Computed values

HSE gives BaNiTeO6 (space group #149) a theoretical band gap of 3.17 eV.
DD-RSH-CAM with spin-orbit coupling gives delafossite CuRhO2 a theoretical band gap of 2.61 eV. In the lab, it shows an optical gap of 1.9 eV (roughly, at an unstated temperature, by diffuse reflectance, on a powder).
r²SCAN gives LiPd3 (space group #221) a theoretical band gap of 0.00 eV.
G0W0 with spin-orbit coupling predicts that TiNbSbO6 (space group #2) has a theoretical band gap of 3.94 eV.
HSE predicts that NaAlSi2O6 jadeite has a theoretical band gap of 7.52 eV.
HSE gives InSn2I5 (space group #140) a theoretical band gap of 1.83 eV.
HSEsol predicts that Cu4Mo5O17 (space group P-1) has a theoretical band gap of 1.87 eV.
HSE predicts that CaZrSi2O7 (space group #5) has a theoretical band gap of 6.64 eV.